DFT results

compound & space group & system & functional & remark & result & experimental value \\
\hline
Ca1 O3 Pt1 & Pnma & no spin & r²SCAN+rVV10 & - & formation energy from the elements -1.79 eV/atom & - \\
Cr1 Fe3 Si2 V2 & Pn3̄m & double counting: fixed, bands: pbesol, kelvin: 600 & PBEsol+DMFT at 600 K with a fixed double counting, paramagnetic & - & E_g (DMFT, paramagnetic) 0.0 eV; DMFT mass enhancement 1.44; γ per formula unit (DMFT) 11.8 mJ/(mol K²); largest long-lived local moment of the paramagnet along a single axis from dynamical mean-field theory 0.31 Bohr magnetons; largest instantaneous local magnetic moment along one axis from DMFT 1.90 Bohr magnetons & - \\
Cu2 Li2 O3 & C2 & - & r²SCAN & - & calculated E_g^dir 1.20 eV & - \\
Ge1 H6 Mg1 O6 & P1̄ & - & HSE06+D3 & - & formation energy from the elements -1.53 eV/atom & - \\
CaSm2O4 & Pbam & - & r²SCANh & 4f levels left out & calculated E_g^dir 3.88 eV & - \\
Ba1 O6 V4 & P4/mmm & - & r²SCAN & - & incompressibility 186 GPa & - \\
Be3 Co1 Cu2 Fe1 & I4mm & - & r²SCAN & - & formation energy ΔE_cp relative to the most competing phases 47 meV/atom; DOS at the Fermi level 0.31 per eV per atom & - \\
ScTaCo4Al2 & P4/mmm & double counting: fixed, bands: r2scan, kelvin: 600 & r²SCAN+DMFT at 600 K with a fixed double counting & - & percentage of magnetic-ion-derived states at the poorer edge of the DMFT gap E_g, reported as 0 if E_g is zero or set by a wide band 0.00 % & - \\
Al1 C2 Cr2 Ta1 & P6₃/mmc & - & PBEsol & - & volume 11.2 Å^3/atom & - \\
C3 Ca1 Mn4 & P4/mmm & double counting: fixed, bands: pbesol, kelvin: 600 & PBEsol+DMFT at 600 K with a fixed double counting, paramagnetic & - & E_g (DMFT, paramagnetic) 0.0 eV; DMFT mass enhancement 1.57; γ per formula unit (DMFT) 20.7 mJ/(mol K²); largest long-lived local moment of the paramagnet along a single axis from dynamical mean-field theory 0.46 Bohr magnetons; largest instantaneous local magnetic moment along one axis from DMFT 1.97 Bohr magnetons & - \\
C1 Co1 Lu1 (110) & P2₁/c & no spin & PBEsol & - & E_surf 1.81 J m-2 & - \\
CrCoIrPdPtZn3 & P4/nmm & - & r²SCAN & - & crystal density 12.18 g/cc; formation energy ΔE_cp relative to the most competing phases 155 meV/atom; crystal binding energy relative to isolated atoms 3.94 eV/atom & - \\
Hf3 S5 & P1̄ & - & r²SCAN+rVV10 & - & net magnetization 0.00 Bohr magnetons per atom & - \\
full-Heusler Co₂CrGa & - & - & r²SCAN & - & volume 11.4 Å^3/atom & volume 12.23 Å³/atom (diffraction) \\
Ga1 Mn2 Ni3 & Cmmm & - & r²SCAN & - & volume 12.2 Å^3/atom & - \\
Mn ferrite (MnFe₂O₄) & P3m1 & - & r²SCAN+U & - & volume 11.7 Å^3/atom & MnFe2O4 (Fd-3m): volume 10.96 Å³/atom (diffraction) \\
arsenopyrite-type FeAsTe & - & - & PBEsol & - & net magnetization 0.00 Bohr magnetons per atom & - \\
Co1 Cu1 Fe1 S4 Zn1 & P2 & - & r²SCAN+rVV10 & - & crystal density 4.24 g/cc; formation energy ΔE_cp relative to the most competing phases 26 meV/atom; crystal binding energy relative to isolated atoms 4.11 eV/atom & - \\
CuScZrS4 & Imma & - & r²SCAN & - & shear modulus 38 GPa; modulus of elasticity 99 GPa & - \\
B2 Cr1 V1 & Amm2 & - & r²SCAN & - & crystal density 6.03 g/cc; formation energy ΔE_cp relative to the most competing phases 1 meV/atom; crystal binding energy relative to isolated atoms 5.80 eV/atom; DOS at the Fermi level 0.55 per eV per atom & - \\
ordered Cs₀.₄K₀.₂Li₀.₄I & Pnma & compare: mixture & RPBE & - & volume V from the Hammer–Hansen–Nørskov functional (RPBE) 53.03 Å^3/atom; RPBE formation energy -1.403 eV/atom & - \\
Al1 B1 N2 & R3̄m & - & r²SCAN & - & crystal density 2.93 g/cc; formation energy ΔE_cp relative to the most competing phases 367 meV/atom; crystal binding energy relative to isolated atoms 5.98 eV/atom & - \\
Hg2 O2 Zn1 & C2 & - & HSE06 & - & calculated bandgap 0.25 eV & - \\
BaAs2O6 & Fd-3m & - & r²SCAN & - & volume 12.0 Å^3/atom & - \\
N5 Nb1 Sr1 Zr2 & Cmc2₁ & - & r²SCAN & - & crystal density 6.06 g/cc; formation energy ΔE_cp relative to the most competing phases -29 meV/atom; crystal binding energy relative to isolated atoms 6.40 eV/atom & - \\
Al3 As2 Sb1 & Imm2 & - & r²SCAN+rVV10 & - & formation energy from the elements -0.46 eV/atom & - \\
tetragonal molybdenum(IV) oxide & - & - & HSE06 & - & net magnetization 0.00 Bohr magnetons per atom & - \\
Al6 Cd4 Fe4 Mn1 S20 & I4̄2m & - & r²SCAN & - & formation energy from the elements -0.93 eV/atom & - \\
Al1 B4 Bi7 O18 & P3̄ & no spin & r²SCAN+rVV10 & - & crystal density 7.10 g/cc; crystal binding energy relative to isolated atoms 5.12 eV/atom & - \\
Fe1 Nb2 & Cmcm & double counting: fixed, bands: pbesol, kelvin: 600 & PBEsol+DMFT at 600 K with a fixed double counting, paramagnetic & - & E_g (DMFT, paramagnetic) 0.0 eV; DMFT mass enhancement 1.82; γ per formula unit (DMFT) 16.7 mJ/(mol K²); largest long-lived local moment of the paramagnet along a single axis from dynamical mean-field theory 0.86 Bohr magnetons; largest instantaneous local magnetic moment along one axis from DMFT 1.95 Bohr magnetons & - \\
Cs14 O16 P4 Te3 & P1 & - & an optimally tuned hybrid with spin-orbit coupling & - & calculated bandgap 2.65 eV & - \\
Ca1 Te4 Y2 & P2/m & - & r²SCAN+rVV10 & - & net magnetization 0.00 Bohr magnetons per atom & - \\